DFT results

Q: What does HSE06 give for the (100) surface plane of orthorhombic ruthenium germanide (Ru<sub>2</sub>Ge<sub>3</sub>) (Pbcn) (top layer Ge, then Ge and Ru, from the bulk band edges)?
A: The E<sub>vac</sub> − E<sub>CBM</sub> is 3.9 eV.

Experiment gives V9O17 (P-1) a volume of 9.96 Å³/atom (diffraction).
Q: What does r2SCAN give for Magnéli phase V<sub>9</sub>O<sub>17</sub>?
A: The V/N is 10 Å³/atom.

Q: What does r²SCAN with HSE06 band edges give for Al on B's site in Cu2AlBS4 (I-4) (in the growth that favours it most)?
A: The E<sub>form</sub> (E<sub>F</sub> at midgap) is 0.30 eV.

Q: What does HSE06 give for orthorhombic CrAsO<sub>4</sub>(110) surface (Pnma) (top layer O (out of 3 O), then 2 O (out of 3 O) and O, from the bulk band edges)?
A: The E<sub>vac</sub> − E<sub>CBM</sub> is 4.7 eV.

Task: estimate the r²SCAN with HSE06 band edges result for N on O's site in γ-BiB3O6 (P21/c) (site 4e at 0.15 0.63 0.62, in the growth that favours it most).
Answer: E<sub>form</sub> (E<sub>F</sub> at midgap) 2.10 eV

Task: estimate the HSE06 result for Ni replacing Zr in 1T-ZrS<sub>2</sub> (remark: further charges may be stable).
Answer: (0/−1) defect level above the top of the valence band 0.50 eV, (0/−1) defect level below the bottom of the conduction band 1.17 eV, (−1/−2) defect level above the top of the valence band 0.81 eV and (−1/−2) defect level below the bottom of the conduction band 0.86 eV

Task: estimate the r2SCAN result for tetragonal LaCuOTe(102) surface (P4/nmm) (top layer CuO, then Te).
Answer: vertical relaxation of surface copper (negative towards the centre of the slab) -0.81 Å and vertical relaxation of surface oxygen (negative towards the centre of the slab) -0.17 Å

Task: estimate the r2SCAN result for monoclinic CsSm(CO<sub>3</sub>)<sub>2</sub> (C2/c) (remark: 4f levels left out).
Answer: energy above hull (E<sub>hull</sub>) 13 meV/atom and ρ<sub>calc</sub> 4.52 g/cc